DFT results

CaAl2Si2-type BaCd2As2 [P-3m1], at 2 GPa by PBEsol (remark: doubtful: two programs disagree under PBEsol) => lattice thermal conductivity κ$_{L}$ along c at 300 K 3.328 W m⁻¹ K⁻¹ [measured: BaCd2As2 (P-3m1) at ambient pressure: thermal conductivity = 2.8 W/(m K) (polycrystal, 300 K, less the electrons' part)]
ordered Rb$_{0.5}$Cs$_{0.5}$ScSe$_{2}$ [P$\bar{6}$m2, No. 187] by HSE06 => calculated minimum direct band gap 3.045 eV